Calculated properties

crystal; space group; system; theory; remark; result; expt.
LaPd3B; Pm-3m; -; DFT-PBEsol; -; volume 16.4 Å³ per atom; volume 15.13 Å³/atom (diffraction)
Ag₂Al₂SeS₃; C2; -; HSE06@PBE; -; computed band gap 2.86 eV; -
LaBiAl₂O₆; P4₂/mcm; +1.5% uniaxial deformation along [100]; PET-OMat-S+D3(BJ) (machine-learned potential); -; "energy relative to the unstrained cell 2.191 meV/atom; uniaxial stress, positive in tension 4.256 GPa"; -
Ge3As4; I-43d; +0.8% biaxial strain in the (001) plane; DFT (r2SCAN); without LO-TO splitting; highest zone-center phonon frequency 266 cm⁻¹; -
In₃P₂As; P3m1; -; r2SCAN+rVV10; -; computed smallest direct gap 0.648 eV; -
GeZr2O6; Immm; -; DFT-PBE; without LO-TO splitting; highest zone-center phonon frequency 640 cm⁻¹; -
Pb6SiO8; P63mc; -; DFT-PBEsol; -; mean electron effective mass 0.39 electron masses; -
InGaAlSb₃; P3m1; -; DFT-PBE; -; bulk modulus 42 GPa; -